First-principles data

When Cd2SnO4 [C2/m] is calculated with DFT (PBEsol) (remark: doubtful), the average electronic part of the relative permittivity is 5.900 and the zero-frequency electronic refractive index (directional average) is 2.429.

When ordered In0.8Ga0.2P0.6As0.4 [R3m, no. 160] (+1.5% uniaxial strain parallel to [11-20]) is calculated with HSE06 hybrid DFT, the calculated minimum vertical band gap is 0.629 eV.

We ran PET-OMAD-S (machine-learned potential) on TaNbCuAl3 [R3m, no. 160] and found that its lowest zone-centre optic mode frequency (negative when imaginary) is 98.56 1/cm.

When Sc4AlC2Sb [P-6m2, no. 187] is calculated with MACE-MPA-0 (machine-learned potential), the E_form is -0.62 eV/atom.

We ran BEEF-vdW on AuAgF6 [R-3, no. 148] (remark: doubtful: it relaxed to a cell whose proportions differ from the given one's by over 8%) and found that its lowest zone-centre optic mode frequency (negative when imaginary) is 72.69 1/cm.

When CaAuSb [P63mc] (-1.2% uniaxial strain along [1-100]) is calculated with PET-OMat-S (machine-learned potential), the lowest zone-centre optic mode frequency (negative when imaginary) is 44.44 1/cm.

We ran HSE06 hybrid DFT on RbK3N4F2 [Cm] and found that its calculated band gap is 0.00 eV.

We ran CHGNet 0.3.0 (machine-learned potential) on Ti6O [P-31m, no. 162] and found that its volume is 15.5 Å³ per atom. In the lab, Ti6O (P-31m) shows a volume of 15.43 Å³/atom (diffraction).

When AlB4N5 [R3m] (-0.5% biaxial strain in the (0001) plane) is calculated with GFN1-xTB (tight binding), the calculated band gap is 0.93 eV.

When Nb6RhNi [Pm-3, no. 200] is calculated with DFT (PBEsol), the electrical resistivity at 300 K is 76.4 uOhm cm.

When Sr2ScNbO6 [Fm-3m] is calculated with r2SCAN meta-GGA, the me* is 0.62 m0.

When Pb3CdTe4 [Pmmm, no. 47] (-2% (001) biaxial strain) is calculated with HSE06 hybrid DFT, the calculated band gap is 0.00 eV.

We ran r2SCAN+D3(BJ) on Au2SnBr6 [R-3] (at 4 GPa) and found that its calculated minimum vertical band gap is 0.669 eV.

We ran SevenNet-0 (machine-learned potential) on Zr2Ag3 [I4/mmm, no. 139] (remark: without LO-TO splitting) and found that its highest phonon wavenumber at q = 0 (without LO–TO splitting) is 168 1/cm.

When V6Pd2CuAu [Amm2, no. 38] (-3% uniaxial strain parallel to [001]) is calculated with DFT (PBEsol), the volume is 13.5 Å³ per atom.

We ran HSE06 hybrid DFT on rock salt ScS [Fm-3m, no. 225] (-2.25% uniaxial strain parallel to [001]) and found that its lowest zone-centre optic mode frequency (negative when imaginary) is 319.8 1/cm.